Computed values

monoclinic Lu2WO6 (space group #13) by r2SCAN => elongation of the equilibrium crystal shape 1.027, flatness of the Wulff construction 1.05, surface area fraction of the dominant form on the equilibrium crystal shape 42 %, weighted surface energy γ̄ (Wulff shape) 1.08 J m⁻², E_f of a 5 nm nanoparticle -3.174 eV/atom, Wulff crystal sphericity 0.89
orthorhombic ordered Ge0.125Si0.875O2 (space group #71) by r2SCAN => calculated band gap 5.44 eV
orthorhombic LiB6C (space group #38) by r2SCAN => B0 203 GPa
RbMg(CO3)F (space group P-62m), (11-20) surface by r2SCAN => γ_surf 0.55 J m⁻²
chalcopyrite MgGeAs2 by the study of doping limits (r2SCAN, against HSE06's band edges) => p-type doping limit above the VBM 0.15 eV, EC − EF at the n-type doping limit 0.10 eV
orthorhombic Sc4Ni3Rh (space group #47), (111) facet, without spin polarization by r2SCAN => γ_surf 1.60 J m⁻²
L21 Cu2TiIn, (110) facet by RPBE => ΔE_H (RPBE) -0.49 eV
monoclinic CdSnBiAs (space group #9) by r2SCAN+rVV10 => volume 32.3 Å^3/atom
Heusler ScNi2Ga, (111) facet, without spin polarization by r2SCAN => γ_surf 1.73 J m⁻²
tetragonal Mg4Ni (space group #87) by r2SCAN => volume 18.6 Å^3/atom
pyrochlore Y2Ti2O7, gap: HSE06, wavelength: 589, thickness: 500 by r2SCAN with independent particles and HSE06's gap, at long wavelengths => static refractive index in the independent-particle approximation 2.18, static birefringence Δn (IPA) 0.000 [experiment: refractive index = 2.34 (quoted bulk value)]
Cs2V4O9 (space group I-42d) by r2SCAN => shear modulus G 20 GPa, Young's modulus 51 GPa